We ran HSEsol on the (10-10) face of Au5Cu (space group P-62m, no. 189) (17.0-Å-thick slab) and found that its computed band-gap energy is 0.0 eV.
When AuInSb (space group P3m1, no. 156) is calculated with r2SCAN+SOC, the computed band-gap energy is 0.0 eV.
When the (10-11) face of Au2Ag3 (space group R-3m, no. 166) (9.9-Å-thick slab) is calculated with r2SCAN+SOC, the computed band-gap energy is 0.0 eV.
When the (001) face of HfNb2Ge (space group Cmcm, no. 63) (8.1-Å-thick slab) is calculated with HSE06 hybrid DFT, the computed band-gap energy is 0.0 eV.
We ran r2SCAN-L on hexagonal WN (space group P-6m2, no. 187) and found that its computed band-gap energy is 0.0 eV.
We ran HSE06 hybrid DFT on the (100) face of YScTe (space group P4/nmm, no. 129) (6.3-Å-thick slab) and found that its computed band-gap energy is 0.0 eV.
We ran HISS+SOC on the (010) face of CaLaAgTe3 (space group P2_1/m, no. 11) (10.8-Å-thick slab) and found that its computed band-gap energy is 1.4 eV.
We ran DFT (PBEsol) on CuZnOS (space group P3m1) and found that its computed band-gap energy is 0.0 eV.
We ran DFT (PBEsol) on YSc3As4 (space group Cmmm, no. 65) and found that its computed band-gap energy is 0.0 eV.
When Ag5Al4 (space group I4/mmm, no. 139) is calculated with HSE06 hybrid DFT, the computed band-gap energy is 0.0 eV.
When Ti4Pt2Si3Ge (space group Amm2, no. 38) is calculated with DFT (PBEsol), the computed band-gap energy is 0.0 eV.
We ran HSE06 hybrid DFT on the (10-10) face of La3Au2Ag3 (space group P-62m, no. 189) (6.4-Å-thick slab) and found that its computed band-gap energy is 0.0 eV.
We ran DD-r2SCANH on LuBiO4 (space group I41/a) and found that its computed band-gap energy is 2.9 eV.
We ran HSE06 hybrid DFT on the (110) face of YScAuAg (space group P4mm, no. 99) (7.3-Å-thick slab) and found that its computed band-gap energy is 0.0 eV.
When CoRh3Te4Br4 (space group R3m, no. 160) is calculated with HISS, the computed band-gap energy is 1.7 eV.
When a sheet of TaOI2 (space group C2/m) (2 layers) is calculated with HSE06+D3, the computed band-gap energy is 1.8 eV.
We ran RS-DDH on chalcopyrite BeCN2 (space group I-42d, no. 122) and found that its computed band-gap energy is 5.6 eV.
When Hf2ZrCN2 (space group Immm, no. 71) is calculated with optPBE-vdW, the computed band-gap energy is 0.0 eV.
When Na3BiO4 (space group I4/mmm) is calculated with DFT-LDA, the computed band-gap energy is 0.6 eV. When Na3BiO4 (monoclinic, P2/c) is measured, the band gap is 2.61 eV (powder).
When a (100) film of MgYAl4 (about 9 Å thick ({11-20} on the underlying hexagonal axes), with Cd for the outermost Mg) is calculated with r2SCAN meta-GGA, the computed band-gap energy is 0.0 eV.
When the (100) face of Cs2SnCl3Br (space group I4mm, no. 107) (11.0-Å-thick slab) is calculated with HSE06 hybrid DFT, the computed band-gap energy is 3.1 eV.
When Be2Zn2Te3Se (space group Pm, no. 6) is calculated with DD-r2SCANH, the computed band-gap energy is 2.6 eV.
We ran DFT (PBEsol) on the (010) face of Ga (space group Cmcm, no. 63) (4.0-Å-thick slab) and found that its computed band-gap energy is 0.0 eV. In the lab, bulk Ga (Cmce) shows a band gap of 0 eV (a metal, no gap).
We ran HISS+SOC on the (010) surface of HgGeSe (space group P21/m) (5.9 Å film) and found that its computed band-gap energy is 1.1 eV.
We ran HSE06 hybrid DFT on the (100) face of YCu2Ga2 (space group P4/nmm, no. 129) (4.0-Å-thick slab) and found that its computed band-gap energy is 0.0 eV.
When the (10-10) surface of MoPd2Au2 (space group P-3m1) (9.7 Å film) is calculated with BLYP, the computed band-gap energy is 0.0 eV.
We ran rVV10 on an ultrathin sheet of Tl2ReBr6 (space group C2/m, no. 12) (number of layers: 1) (remark: not the ground state) and found that its computed band-gap energy is 0.9 eV.
When a thin (110)-oriented layer of Ti4CuZn (approx. thickness 10 Å, Au instead of the outermost Cu) is calculated with DFT (PBEsol), the computed band-gap energy is 0.0 eV.
We ran HSE06 hybrid DFT on the (11-20) face of SrPt2Si (space group P6_222, no. 180) (4.1-Å-thick slab) and found that its computed band-gap energy is 0.0 eV.
We ran r2SCAN+SOC on the (100) face of VMo4 (space group C2/m, no. 12) (18.9-Å-thick slab) and found that its computed band-gap energy is 0.0 eV.
When the (100) face of TiCoNiZn (space group I-4m2, no. 119) (7.7-Å-thick slab) is calculated with SCAN+rVV10, the computed band-gap energy is 0.0 eV.
We ran HSE06 hybrid DFT on the (110) face of Y2IrNi (space group Fm-3m, no. 225) (4.8-Å-thick slab) and found that its computed band-gap energy is 0.0 eV.